Simulation summary

| crystal | symmetry | method | volume [Å³ per atom] | experiment |
|---|---|---|---|---|
| β-MgMoO4 | C2/m | r2SCAN0 | 13.1 | volume 13.23 Å³/atom (293 K, diffraction) |